Formula	Space group	System	Method	Remark	Result	experiment
RbLiHgTe2	Cmme, no. 67	-	rev-vdW-DF2	-	formation energy per atom -0.8 eV per atom	-
ZrN	P63/mmc, no. 194	-	r2SCAN meta-GGA	-	elastic stiffness coefficient c13 122.1 GPa; elastic stiffness coefficient c33 546.3 GPa; elastic stiffness coefficient c44 112.9 GPa; ν_VRH 0.254; longitudinal sound velocity vl (polycrystalline) 7.998 km s⁻¹; shear sound speed (polycrystalline) 4.596 km s⁻¹	ZrN (Fm-3m): Poisson's ratio 0.26
Hg4MgSe4Te	Imm2	-	DFT-LDA	doubtful: it includes the strain energy of another functional's geometry	formation energy per atom -0.3 eV per atom	-
Zr6GaSb	Pm-3, no. 200	-	r2SCAN meta-GGA	-	formation energy per atom -0.4 eV per atom	-
CdMg2S2Se	R3m	at 2 GPa	HSE06 hybrid DFT	without LO-TO splitting	maximum zone-center phonon frequency (no LO-TO splitting) 357 cm^-1	-
quaternary Heusler MnCoNiSn	F-43m	-1% biaxial strain in the (001) plane	DFT-LDA	-	DOS near EF (about ±0.2 eV) 0.924 states/eV per atom; average Fermi velocity 3.103 10⁵ m/s; spin polarisation near the Fermi level -42.14 %; maximum site-projected spin moment 3.279 μB	-
MgZnI2	P63/mmc	-	WC	doubtful: it includes the strain energy of another functional's geometry	formation energy per atom -0.6 eV per atom	-
Fe3Ti2Si	P-3m1, no. 164	-	DFT (PBEsol)	-	theoretical band gap 0.4 eV	-
AsSCl	P21/m, no. 11	-	HSE06+D3	-	volume per atom 24 Å³ per atom	-
SrPbF6	R-3, no. 148	-	DFT (PBEsol)	-	formation energy per atom -2.7 eV per atom	-
TiMoCN	I-4m2, no. 119	in the TiNbCN lattice	HSE06 hybrid DFT	-	DOS near EF (about ±0.2 eV) 0.469 states/eV per atom	-
HgZn4Se3Te2	Imm2	-	DD-r²SCANH	-	theoretical band gap 1.5 eV	-